Sb3Sn (R-3m), (10-11)-oriented surface, 12.3 Å thick film by HSE06 => calculated band gap 0.00 eV
Co3FeSc2 (P63/mmc), (10-10)-oriented surface, 12.6 Å thick film by PBEsol => calculated band gap 0.00 eV
Ba2H2S (P-3m1) by HSE06 => calculated band gap 3.08 eV
AuBr3I2K2 (P1) by PBEsol => calculated band gap 0.61 eV
Hf2NiPtSi2 (R3m), (11-20)-oriented surface, 10.4 Å thick film by HSE12s => calculated band gap 0.24 eV
BaF6Mo, (11-20)-oriented slab, ca. 11 Å thick, in the ordered crystal's own setting, outermost F sites occupied by Cl by HISS => calculated band gap 1.58 eV
NiSi (Pmmn), (100)-oriented surface, 8.8 Å thick film by LDA => calculated band gap 0.00 eV; vs measured: bulk NiSi (Pnma): band gap = 0 eV (a metal, no gap)
N5Ta4, (100)-oriented slab, roughly 14 Å in thickness, outermost N sites occupied by C by HSE06 => calculated band gap 0.00 eV
AuBi4Pd (P21/c) by OFR2 => calculated band gap 0.00 eV
Ag5Mg4Zr (P4/mmm) by r2SCAN+SOC => calculated band gap 0.00 eV
Br3CsSr (R3c), (11-20)-oriented surface, 8.4 Å thick film by HSE06 => calculated band gap 5.36 eV
CsBeF3 (P212121), (100) surface, 7.2 Å film by HSE06 => calculated band gap 8.06 eV
Sb2TeY3, (10-10)-oriented slab, ~11 Å thick ({211} of the parent cubic lattice) by HSE06 => calculated band gap 0.00 eV
CaClCs2I3 (Immm), (010)-oriented surface, 12.1 Å thick film by HSE06 => calculated band gap 4.81 eV
Au4Cu2Zn3 (C2/m) by r2SCAN => calculated band gap 0.00 eV
B1 BaO by LDA => calculated band gap 1.66 eV; vs measured: band gap = 4.0 eV (rocksalt)
RuB (Immm), (010) surface, 7.4 Å film by HSE06 => calculated band gap 0.00 eV
MnPt6Zn5 (Cmmm), (010) surface, 18.1 Å film by HSE06 (remark: not the ground state) => calculated band gap 0.00 eV
Mg3Ir2RhIn3 (P-62m), (10-10) surface, 19.9 Å film by LDA => calculated band gap 0.00 eV
Ca3Sc2HfAs6 (C2/m) by r2SCAN => calculated band gap 0.00 eV
FeN2 (Pnnm) by MS1 => calculated band gap 0.00 eV
AlCaZn (Imm2), (100)-oriented surface, 6.8 Å thick film by BLYP => calculated band gap 0.00 eV
Ge2In3La3Ni (P-62m), (10-10)-oriented surface, 19.4 Å thick film by optB88-vdW => calculated band gap 0.00 eV
LaMgNO (Pca21), (100)-oriented surface, 5.7 Å thick film by HISS => calculated band gap 2.77 eV
InAl2P2As (Cm) by MVS => calculated band gap 2.12 eV
H6KRhSr (F-43m), (110)-oriented surface, 10.8 Å thick film by HISS => calculated band gap 4.76 eV
CNNaS (Pnma), (010)-oriented surface, 10.0 Å thick film by HSE12s => calculated band gap 5.16 eV
ordered Zr0.75Ti0.25Te2 (R-3m), isolated sheet, 1-layer slab by HSE06+D3(BJ) => calculated band gap 0.00 eV
Al2NiTb (Cmcm), (001)-oriented surface, 3.4 Å thick film by PBEsol+DMFT (remark: 4f levels left out) => calculated band gap 0.00 eV
L12 Fe3Pt (Pm-3m) by HSE06 => calculated band gap 0.00 eV
Fr2I4Sn, (100)-oriented slab, with a thickness of about 9 Å, orientation given in the ordered crystal's own axes by HISS => calculated band gap 1.83 eV
AuNb3 (P4/mmm) by HSE06 => calculated band gap 0.00 eV; vs measured: AuNb3 (Pm-3n): band gap = 0 eV (a metal, no gap)